First-principles data

When Cd2HgO3 (R-3m) is calculated with DFT-r2SCAN, the lowest optical phonon at the zone centre (negative if imaginary) is 66.63 cm⁻¹.

We ran N12 on Pd2PtAu (P4/mmm) and found that its lowest optical phonon at the zone centre (negative if imaginary) is 90.65 cm⁻¹.

When MgHg2ZnS4 (I-42m) is calculated with PBEsol0+SOC, the lowest optical phonon at the zone centre (negative if imaginary) is 38.38 cm⁻¹.

We ran PET-MAD-S 1.6 (machine-learned potential) on Nb3Ti (P4/nmm) and found that its lowest optical phonon at the zone centre (negative if imaginary) is 37.79 cm⁻¹.

We ran PET-MAD-S 1.6 (machine-learned potential) on Al4GaTi5 (P4/mmm) and found that its lowest optical phonon at the zone centre (negative if imaginary) is 77.28 cm⁻¹.

When Pt3S2 (R32) is calculated with HISS, the lowest optical phonon at the zone centre (negative if imaginary) is 103.3 cm⁻¹.

In the lab, O4SnZn2 (Fd-3m) shows an electronic permittivity of 4.13 (film, optical reflectance). In the lab, O4SnZn2 (Fd-3m) at ambient pressure shows a refractive index of 2. We ran r2SCAN+D3(BJ)-ATM on O4SnZn2 (I41/amd) (pressurized to 9 GPa) and found that its lowest optical phonon at the zone centre (negative if imaginary) is -96.69 cm⁻¹, its mean electronic relative permittivity is 4.726 and its long-wavelength refractive index (mean over directions) is 2.174.

When Ta5Ru (C2/m) is calculated with PET-OMat-S (machine-learned potential), the lowest optical phonon at the zone centre (negative if imaginary) is 113.0 cm⁻¹.

When FeCo2Ga (Fm-3m) (-1.5% uniaxial strain along [111]) is calculated with CHGNet 0.3.0 (machine-learned potential), the lowest optical phonon at the zone centre (negative if imaginary) is 128.7 cm⁻¹.

We ran DFT-PBEsol on AlAs2Ga2P (Imm2) and found that its lowest optical phonon at the zone centre (negative if imaginary) is 72.76 cm⁻¹, its mean lattice thermal conductivity at 300 K is 27.62 W/(m K) and its mean lattice thermal conductivity at 300 K with a single isotope of each element is 28.11 W/(m K).

We ran DFT-HSE06 on AlMo (Cmcm) and found that its lowest optical phonon at the zone centre (negative if imaginary) is 24.88 cm⁻¹.

We ran DFT-HSE06 on AuCl2Cs4H (P2/m) (+1.5% strain applied along the [010] axis) and found that its lowest optical phonon at the zone centre (negative if imaginary) is 24.42 cm⁻¹.